At the TM level, ordered Ga0.75Al0.25Sb0.5As0.5 (Fmm2) shows a volume per atom of 25.5 A^3/atom.
According to PET-OMAD-S (machine-learned potential), ordered Mg0.25Cd0.25Zn0.5Te0.5Se0.5 (C2) has a volume per atom of 27.6 A^3/atom.
According to SOGGA, Y3Ru2In (P4/mmm) has a volume per atom of 21.0 A^3/atom.
At the PET-OMAD-S (machine-learned potential) level, MgRh3B (P6_3/mmc) shows a volume per atom of 13.0 A^3/atom.
At the PBEsol level, Hf2SbS (R3m) shows a volume per atom of 19.6 A^3/atom.
According to PBEsol, Hf6Mn3Ni2Ir (Immm) has a volume per atom of 15.6 A^3/atom.
According to PBEsol, Ag2GaBTeSe3 (P1) has a volume per atom of 22.4 A^3/atom.
At the r2SCAN+D3(BJ) level, Mg2OS (Pmmn) (+0.8% biaxial strain in the (001) plane) shows a volume per atom of 13.7 A^3/atom.
According to WC, ordered Cd0.5Hg0.5Se0.5Te0.5 (R3m) has a volume per atom of 32.1 A^3/atom.
According to PBEsol, ordered Mg0.5Zn0.5O (P-4m2) (-1% biaxial strain in the (001) plane) has a volume per atom of 11.8 A^3/atom.
At the WC level, ordered Hf0.5Ti0.5B2 (Pmmm) shows a volume per atom of 9.2 A^3/atom.
According to PET-OMat-S (machine-learned potential), LiAgPb2I6 (R3) (at 6 GPa) has a volume per atom of 31.7 A^3/atom.
According to PET-MAD-S 1.6+D3(BJ) (machine-learned potential), MgHg6Te7 (R3m) has a volume per atom of 34.6 A^3/atom.
At the PET-OMat-S (machine-learned potential) level, ordered Ge2.5Si0.5N4 (F-43m) (-0.75% biaxial strain in the (111) plane) shows a volume per atom of 9.8 A^3/atom.
At the LDA level, RhPt3 (P4/mmm) shows a volume per atom of 14.4 A^3/atom.
According to PBEsol, ordered In0.5Ga0.5S0.5Te0.5 (Pmn2_1) has a volume per atom of 25.8 A^3/atom.
At the optB88-vdW level, CsLiGeF6 (P312) (+3% biaxial strain in the (0001) plane) shows a volume per atom of 17.4 A^3/atom.
At the r2SCAN-L level, GaAsO4 (C2221) shows a volume per atom of 14.5 A^3/atom. In the lab, GaAsO4 (P3121) shows a volume of 13.61 Å³/atom (173 K, diffraction).
At the PBEsol level, GaAl4As3Sb2 (R3m) shows a volume per atom of 25.2 A^3/atom.
According to PBEsol, ordered Zn0.2Cd0.8S0.4Se0.6 (R3m) (-2% biaxial strain in the (0001) plane) has a volume per atom of 25.0 A^3/atom.
At the LDA level, Cu3SbSe4 (P-43m) shows a volume per atom of 21.4 A^3/atom. As measured, Cu3SbSe4 (I-42m) has a volume of 22.59 Å³/atom (diffraction).
According to LDA, CuNiGe4 (R-3m) has a volume per atom of 15.5 A^3/atom.
According to LDA, Na2PtSe2 (Cmc2_1) has a volume per atom of 21.1 A^3/atom.
At the PET-OMat-S (machine-learned potential) level, B3P2Sb (P3m1) (+1.5% biaxial strain in the (0001) plane) shows a volume per atom of 14.3 A^3/atom.